First-principles data

PbSnTe2 [R-3m], (11-20) facet, 6.8 Å thick by GGA-PBEsol -> work function φ 4.39 eV
CoNi2Si6 [Immm], (001) facet, 5.7 Å thick by GGA-PBE -> work function φ 5.01 eV
Nb2SC MAX phase, (11-20) facet, 8.2 Å thick by GGA-PBE -> work function φ 4.07 eV
Ni3Sn3Bi [Cm], (010) facet, 8.2 Å thick by r²SCAN -> work function φ 4.50 eV
PtNiSi2 [Pmn21], (100) facet, 6.9 Å thick by GGA-PBEsol -> work function φ 4.76 eV
MoGeSi [I4mm], (110) surface, 9.3 Å film by GGA-PBEsol -> work function φ 4.20 eV
AgSe [F-43m], (110) surface, 10.5 Å film by GGA-PBE -> work function φ 5.79 eV
Rh3Al [P63/mmc], (0001) surface, 4.3 Å film by r²SCAN -> work function φ 4.80 eV
Al, (111) facet, 7.0 Å thick by WC -> work function φ 3.93 eV; vs expt.: work function 4.25 eV (fcc, (111) face)
CoCrS2Br2, Br_S[0] (site 2 of 2) in a sheet, simulation box of 36 atoms by GGA-PBEsol (remark: doubtful) -> work function φ 5.43 eV
V [Im-3m], (110) surface, 8.4 Å film by r²SCAN -> work function φ 4.94 eV; vs expt.: V (Im-3m): work function 4.3 eV
NbW2S3Se3, V_Se[0] (next to 3 W) in a sheet, simulation box of 27 atoms by optB88-vdW -> work function φ 5.75 eV
marcasite FeTe2 [Pnnm], (010) facet, 9.4 Å thick by r²SCAN (remark: doubtful) -> work function φ 4.89 eV
In6PSb5 [P-3m1], (10-10) facet, 7.3 Å thick by GGA-PBE -> work function φ 4.07 eV
1T-TiSe2 [P-3m1], atomically thin sheet, N = 3 layers by LDA (remark: doubtful) -> work function φ 5.54 eV
Hf3TaS3Se5 [Pm], atomically thin sheet, 1-layer by vdW-DF-cx -> work function φ 5.23 eV
Mn2SiGe [P21], (100) surface, 13.9 Å film by GGA-PBE -> work function φ 4.30 eV
Ta2W2Mo [I4mm], (110) facet, 6.8 Å thick by GGA-PBE -> work function φ 4.72 eV
ScCoSn [Fmmm], (110) facet, 4.6 Å thick by GGA-PBE -> work function φ 3.70 eV
ordered W0.2Mo0.8 [I4/m], (110) facet, 4.9 Å thick by r²SCAN -> work function φ 3.87 eV
Nb2RuPt [P4/mmm], (110) facet, 4.0 Å thick by LDA -> work function φ 4.28 eV
FeB-type YNi [Pnma], (010) facet, 4.1 Å thick by GGA-PBE (remark: doubtful) -> work function φ 3.17 eV
CuO [P42/mmc], (101) facet, 10.1 Å thick by optB86b-vdW -> work function φ 5.61 eV; vs expt.: CuO (C2/c): work function 5.34 eV (photoelectric threshold of semiconductor, surface possibly not fully clean)
CoCu2 [Fm-3m], (111) facet, 6.4 Å thick by GGA-PBEsol (remark: doubtful: the cells may differ in a second way, such as a distortion that only some of them made, so their differences needn't come from the stated change) -> work function φ 3.75 eV
L10 MnGa, (110) facet, 11.5 Å thick by r²SCAN -> work function φ 4.50 eV
ordered NbSe0.25S0.25Te1.5, atomically thin sheet by r²SCAN (remark: doubtful) -> work function φ 5.22 eV
MnP, (100) film, about 8 Å thick by LDA -> work function φ 5.16 eV
FeB-type TiSi, (001) facet, 9.9 Å thick by LDA -> work function φ 4.30 eV
LaPd2Sb2 [P4/nmm], (100) facet, 9.3 Å thick by r²SCAN -> work function φ 4.15 eV
CoNi4Al5 [P4/m], (110) facet, 13.7 Å thick by GGA-PBE -> work function φ 4.26 eV
TaWN2 [Imm2], (100) surface, 7.3 Å film by GGA-PBE -> work function φ 4.52 eV
CdI2-type FeBr2, atomically thin sheet, N = 2 layers by rev-vdW-DF2 -> work function φ 5.42 eV